## Al₁₂Sc₁₁PrN₂₄ (Pm)
HSE06 results
volume per atom: 12.4 Å3/atom

## CaV2O4 (P21/c)
r2SCAN+U results
largest local moment: 1.50 μB
μ0M: 0.00 T
ferromagnetic stabilization energy relative to the lowest competing magnetic order: -25 meV per magnetic atom
observed: ordered moment 1.06 μB (antiferromagnetic low-temperature phase, for V, neutron powder diffraction)